First-principles data

Formula	Space group	System	Method	Remark	Result	experiment
BaCdCu4O6	C2/m, monoclinic	-	SCAN	-	calculated electronic band gap 0.0 eV	-
HfZn3Ga3	R-3m, rhombohedral	-	LDA	-	density of electronic states g(E) within roughly 0.4 eV on either side of the Fermi level 0.289 states/eV per atom	-
CaTiF6	C2/m	-	PBEsol	-	calculated minimum direct energy gap 4.888 eV	-
Al3BP2As2	R3m, rhombohedral	Va(B)[0] defect, 32-atom cell	r²SCAN	-	avg. 1NN radial relaxation around the defect (+ outward, − inward) 0.098 Å; largest atomic shift in the host crystal 0.477 Å	-
SnZnO2	Pm, monoclinic	(010)-oriented surface, 15.3 Å film	r2SCAN+rVV10	-	E_vac − E_CBM 3.3 eV	-
TiMo2Ga2	P4/mbm	(100) surface, 13.3 Å film	r2SCAN+SOC	-	density of electronic states g(E) within roughly 0.2 eV on either side of the Fermi level 0.671 states/eV per atom	-
ordered Ta0.875Nb0.125N	P-6m2, hexagonal	-	PET-OMat-S (machine-learned potential)	-	formation energy from the elements -1.1 eV per atom	-
NbTi5C6	P2/m, monoclinic	Nb(Ti)[0] defect (site 2 of 3), 24-atom cell, from the pure elements	r2SCAN+SOC	-	E_form 0.6 eV	-
ordered CdS0.5Te0.5	Pmn2_1, orthorhombic	(100)-oriented surface, 6.5 Å film	HSE06	-	calculated electronic band gap 2.5 eV	-
SnGeSe4	P-42c	(101) surface, 15.1 Å film	r²SCAN	-	calculated electronic band gap 0.6 eV	-
Ir5Rh4	I4/mmm	(001) surface, 3.8 Å film	HSE06	-	calculated electronic band gap 0.0 eV	-
CaCu2O3	Pmmn	(100) surface, 6.1 Å film	r²SCAN	-	density of electronic states g(E) within roughly 0.2 eV on either side of the Fermi level 0.713 states/eV per atom	-
Hf2NbVN4	Cm, monoclinic	(010)-oriented surface, 6.2 Å film	r²SCAN	-	work function 3.5 eV	-
LuO2	C2/m, monoclinic	-	r²SCAN	-	bulk modulus 174 GPa	-
post-perovskite NaCoF3	-	(110)-oriented surface, 5.7 Å film	PBEsol	-	magnetic moment 0.6 μB/atom	-
In3AsS2	Immm, orthorhombic	-	PET-MAD-S 1.6 (machine-learned potential)	-	average volume per atom 23 Å3/atom	-
CsVS2O8	P-3, trigonal	Va(O)[0] defect (4-fold site), 36-atom cell	HSE06	doubtful	calculated largest spacing between adjacent energy levels near the Fermi level 3.198 eV	-
CoNi4Cu2	C2/m, monoclinic	-	PBEsol	-	magnetic moment 0.5 μB/atom	-
RhCo4	P-6m2, hexagonal	-	PBEsol	-	formation energy from the elements 0.1 eV per atom	-
SrFeO6I	P312, trigonal	-	BLYP	not the ground state	magnetic moment 0.6 μB/atom	-
LaCe5CoSn2	Amm2, orthorhombic	-	PBEsol	doubtful: the cell and its end members may not have kept one structure	energy relative to the composition-weighted average of La6CoSn2 and Ce6CoSn2 in their P-62m forms 16.48 meV/atom	-
MgHgPbGeAs4	C2, monoclinic	-	r²SCAN	-	lattice parameter along the a axis 8.609 Å; lattice constant b 11.78 Å; lattice constant c 6.089 Å; theoretical density 6.115 g/cm3; nearest-neighbor distance averaged over all atoms 2.530 Å; average bond length from Pb to its 4 closest atoms 2.718 Å	-
β-cristobalite-type GeO2	I-42d, tetragonal	-	SevenNet-0 (machine-learned potential)	-	average volume per atom 17 Å3/atom	GeO2 (P42/mnm): volume = 9.21 Å³/atom (diffraction)
RhCo2	P4/nmm	-	PBEsol	-	average volume per atom 12 Å3/atom	-
Rh3Ni2	I4/mmm	neutral Ni-on-Rh antisite (next to 8 Ni and 4 Rh), 25-atom cell	HSE06	-	spin polarisation of the electronic states near the Fermi level -43.32 %; M_tot per cell 26.79 μ_B; maximum local spin moment 1.234 μ_B	-
ordered Mg0.125Cd0.375Zn0.5O	Pm, monoclinic	Ga(Cd) defect (site 3 of 3), 1 in 6	r²SCAN	-	substitution energy E_sub -1.7 eV	-
In2PbF4	I4/mmm, tetragonal	atomically thin sheet, 3 layers	vdW-DF3-opt1	-	E_vac − E_CBM 3.5 eV	-
La2Sc2BiSb	I4mm, tetragonal	-	AM05	-	density of electronic states g(E) within roughly 0.2 eV on either side of the Fermi level 1.468 states/eV per atom; arithmetic mean of the Voigt and Reuss shear moduli 31.23 GPa; VRH Young's modulus 80.40 GPa; elastic modulus C11 93.76 GPa; elastic modulus C12 51.54 GPa; elastic modulus C13 40.44 GPa	-
Ti7As2S2	Imm2, orthorhombic	O(S) defect, 1 in 6	PBEsol	-	substitution energy E_sub -0.1 eV	-
BeGeSb2	I-42d, tetragonal	Pb(Ge) defect, 1 in 10	CAM-B3LYP	-	calculated largest spacing between adjacent energy levels near the Fermi level 2.782 eV; calculated HOMO-LUMO gap 2.782 eV	-
Rb2Pt3S4	Fmmm	neutral H interstitial, 36-atom cell, from the pure elements	HSE06	doubtful: it includes the strain energy of another functional's geometry	E_form 1.8 eV	-
Ba3In3Ga2	P6_3/mmc, hexagonal	Va(Ga)[0] defect, 32-atom cell	r²SCAN	-	density of electronic states g(E) within roughly 0.4 eV on either side of the Fermi level 0.489 states/eV per atom	-